DFT results

| Crystal | Symmetry | Case | Functional | Remark | Result | measured |
|---|---|---|---|---|---|---|
| cubic metallic silver | No. 229 | - | EAM (force field) | - | energy relative to the R-3m structure 32.10 meV/atom | - |
| trigonal HfSTe | No. 156 | - | optB88-vdW | doubtful | density of states within about 0.2 eV of the Fermi level 0.096 states/eV per atom | - |
| rhombohedral Ge3Si3N8 | No. 146 | - | LDA | - | formation energy -0.91 eV/atom | - |
| monoclinic WTeMoO9 | No. 10 | - | PET-OMat-S (machine-learned potential) | without LO-TO splitting | highest zone-center phonon 908 cm-1 | - |
| Sn2CSi | R3m | +0.5% biaxial strain in the (0001) plane | PET-OMAD-S (machine-learned potential) | - | energy relative to the unstrained cell 0.466 meV/atom; mean in-plane stress, positive in tension 0.706 GPa | - |
| orthorhombic zinc monoarsenide | - | +2.4% [010] uniaxial strain | r²SCAN | doubtful: the k-points may have missed a band edge, or a crossing of bands | calculated smallest direct gap 0.850 eV | - |
| stishovite (SiO2) | P42/mnm | - | PBEsol | without LO-TO splitting | highest zone-center phonon 926 cm-1 | highest zone-centre phonon = 967 cm⁻¹ (rutile (stishovite), Raman scattering) |
| wurtzite cadmium(II) selenide | - | wurtzite starting geometry | PET-MAD-S 1.6 (machine-learned potential) | - | volume 28.8 Å³/atom | volume = 28.05 Å³/atom (diffraction) |